Computed values

formula	symmetry	system	expt.	functional	remark	result
V₅CrFe₄	No. 123	-	-	PBEsol+DMFT	-	largest lasting moment of a d shell in the paramagnet 0.743 μB; largest instantaneous moment of a d shell 1.895 μB; mass enhancement of the quasiparticles 1.722
La4IrRh3Au2	Cm	+0.75% uniaxial strain along [100]	-	HSE06	-	density of states within about 0.2 eV of the Fermi level 0.434 states/eV per atom; energy relative to the unstrained cell 0.300 meV/atom; uniaxial stress, positive in tension 0.470 GPa
InGa₆N₄As₃	No. 160	-	-	HLE17	-	density of states within about 0.4 eV of the Fermi level 0.095 states/eV per atom
CClN	No. 160	-	CClN (Pmmn): volume 21.63 Å³/atom (diffraction)	rVV10	-	volume 19.1 Å³/atom
Sn₃Cd₂S₅	No. 160	-	-	vdW-DF-C09	doubtful: it includes the strain energy of another functional's geometry	energy of formation -0.65 eV/atom
In₂Ga₃AlAs₆	No. 21	(001) plane strained biaxially by +3%	-	TM	-	energy relative to the unstrained cell 12.35 meV/atom; mean in-plane stress, positive in tension 2.550 GPa
CaPt₂AlSi	No. 129	-	-	HSE06	doubtful: it includes the strain energy of another functional's geometry	energy of formation -1.10 eV/atom
RuFeNi4	Pmmm	-	-	PBEsol	-	density of states within about 0.2 eV of the Fermi level 1.028 states/eV per atom; spin polarisation near the Fermi level 1.48 %; largest spin moment on one atom 2.682 μB